PBEsol run on BC2As (#25), neutral antisite C on the B sublattice, biaxially strained by +1% in the (100) plane, cell of 32 atoms finished: largest shift of a host atom = 0.064 Å
PBEsol run on MoCo2B4 (001) surface (#71), 12.4 Å thick film finished: work function = 5.12 eV
r2SCAN+rVV10 run on Pb2SnSe3 (11-20) surface (#164), 4.3 Å thick film finished: ionization potential = 4.77 eV
PBE+D3 run on MgZn5S3Se3 (#156), neutral Zn vacancy (site 4 of 5), 36-atom supercell (remark: doubtful: the moment doesn't fit the electron count, so bands are partly filled on this k-mesh) finished: net spin moment of the cell = 0.714 μB, largest spin moment on one atom = 0.123 μB
PBEsol run on Cu2CdTiS4 (I-42m), neutral Ti vacancy, 32-atom cell, from the pure elements finished: formation energy = 6.16 eV
SCAN run on Sr2Ba2IrRhO8 (Amm2) finished: net magnetic moment = 0.15 μB per atom
SevenNet-0+D3(BJ) (machine-learned potential) run on ordered Sn0.5Si0.5O2 (#47) finished: shear modulus (Hill average) = 109.9 GPa, Young's modulus (Hill average) = 283.8 GPa, Poisson's ratio (Hill average) = 0.291, longitudinal speed of sound in a polycrystal = 8.067 km/s, transverse speed of sound in a polycrystal = 4.381 km/s, elastic Debye temperature = 671.3 K
PBE run on ordered Mg0.5Zn0.5O (11-20) surface (#156), 8.2 Å thick film finished: surface energy = 1.11 J/m²
PBEsol run on TiCo (110) surface (#221), 6.2 Å thick film finished: mean distance to the nearest neighbour = 2.467 Å, distance between the film's outermost nuclei = 4.280 Å, shortest distance between two atoms = 2.377 Å
HSE06 run on AgP2BiSe6 (#148) finished: calculated widest gap near the Fermi level = 2.040 eV, calculated gap between filled and empty levels = 2.040 eV [measured: band gap 1.6 eV (an indirect gap, at 20 K, by optical transmission, on a thin flake)]
r2SCAN run on Al2Cu, (100) film, thickness ≈ 13 Å (remark: doubtful) finished: density of states within about 0.2 eV of the Fermi level = 0.327 states/eV per atom
PBE run on ordered Ba0.5Sr0.5Zr0.5Ti0.5O3 (#216) (remark: doubtful) finished: hole mass (harmonic mean over directions) = 1.245 m_e
LDA run on elemental bismuth, (11-20) film, ≈12 Å thick, Bi → Sn substitution at the outermost Bi sites finished: density of states within about 0.2 eV of the Fermi level = 0.593 states/eV per atom
r2SCAN run on Ru2Cu3Al5 (110) surface (#12), 4.0 Å thick film finished: density of states within about 0.2 eV of the Fermi level = 0.524 states/eV per atom
LDA run on trinickel tetrasulfide (#227) finished: density of states within about 0.4 eV of the Fermi level = 0.617 states/eV per atom
MEAM (force field) run on MnFe2Co (#156) finished: lowest optical phonon at the zone centre (negative if imaginary) = 89.29 cm⁻¹
rev-vdW-DF2 run on CaMgCdS3 (P-62m) finished: mean electron effective mass = 0.26 electron masses
HSE06@PBE run on tetragonal spinel LiZnNbO4 (P4322) finished: calculated widest gap near the Fermi level = 4.934 eV, calculated gap between filled and empty levels = 4.934 eV
PBEsol run on beta-Ge3N4 (P63/m), (0001) surface, 4.6 Å film finished: distance between the film's outermost nuclei = 3.846 Å
PBE run on wurtzite GaN (P63mc), (10-10) surface, 8.4 Å film finished: ionization potential = 5.66 eV [measured: GaN (P63mc): ionisation energy 7.5 eV (p-type; sum of electron affinity and band gap)]
PBEsol run on Bi2O2Te (I4/mmm), (101) surface, 7.6 Å film finished: calculated band gap = 0.95 eV
HSE06 run on Ge4H, sheet finished: calculated smallest direct gap = 0.761 eV
PET-OMat-S (machine-learned potential) run on Ti2PdZn (110) surface (#99), 4.5 Å thick film finished: surface energy = 1.46 J/m²
PBEsol run on titanium(III) bromide, sheet finished: lattice constant a = 6.253 Å, height between the outermost atoms = 2.986 Å